DFT results

Crystal; Space group; Functional; Bulk modulus [GPa]; experiment
Ti10O13N3; Cm; r²SCAN; 199; -
MgK2Sb; P4/nmm, tetragonal; r²SCAN; 10; -
AlCu4Li2Si; P4/mmm, tetragonal; r²SCAN; 106; -
InIr5Hf2B2; P4/mbm, tetragonal; r²SCAN; 261; -
CoBO3; P6322, hexagonal; r²SCAN; 232; -
NiTh2Te6; Pm; r²SCAN; 51; -
VO2; Pbcn, orthorhombic; r²SCAN; 202; VO2 (monoclinic M1, P21/c): bulk modulus = 194 GPa (single crystal, 300 K, single-crystal XRD equation of state)
CuPS; Pnma; r²SCAN+rVV10; 93; -
NaCl-type SnP; -; r²SCAN; 82; -
PbPt4Rh3O8; R-3m; r²SCAN; 188; -
monoclinic TiBa2O4; -; r²SCAN; 70; -
monoclinic NbAlO4; -; r²SCAN; 193; -
Sr2Cs6Si2S8IBr; P21, monoclinic; r²SCAN; 15; -
CaLaPt; P4/mmm; r²SCAN; 51; -
IrSbTe; P213, cubic; r²SCAN; 133; -
ZrSc2C4; P4/mmm, tetragonal; r²SCAN; 169; -
Al2ZnHf; P4/mmm, tetragonal; GGA-PBEsol; 115; -
Li2CdSi; F-43m; r²SCAN+rVV10; 54; -
Sc2IrIn; Fm-3m; r²SCAN+rVV10; 125; -
Th5Pb3B; P63/mcm; r²SCAN; 76; -
GeSi5; Pmma, orthorhombic; r²SCAN+rVV10; 95; -
B2SeS; P-3m1, trigonal; r²SCAN+D4; 51; -
GeIrS; P21/c; r²SCAN+rVV10; 172; -
AlSr2GeO6; Fm-3m, cubic; GGA-PBEsol; 174; -
HfRaSe3; Pnma, orthorhombic; r²SCAN+rVV10; 39; -
Ge9Si; Imm2, orthorhombic; r²SCAN; 74; -
NOF; P212121; r²SCAN+rVV10; 11; -
L12 PdNi3; -; r²SCAN; 190; -
Mo4Te5Se3; Pm; r²SCAN+rVV10; 44; -
Be12Pt3HfLi2; Imm2, orthorhombic; GGA-PBEsol; 152; -
Mg2Si5N8; Cc, monoclinic; r²SCAN; 165; -
MoVCaSrO6; C2/c, monoclinic; r²SCAN; 180; -